How well do first-principles methods describe C7H6N4S3 (P21)?

Volume: expt.: 11.49 Å³/atom (100 K, diffraction) | calculated: r2SCAN+rVV10 11.17 Å³/atom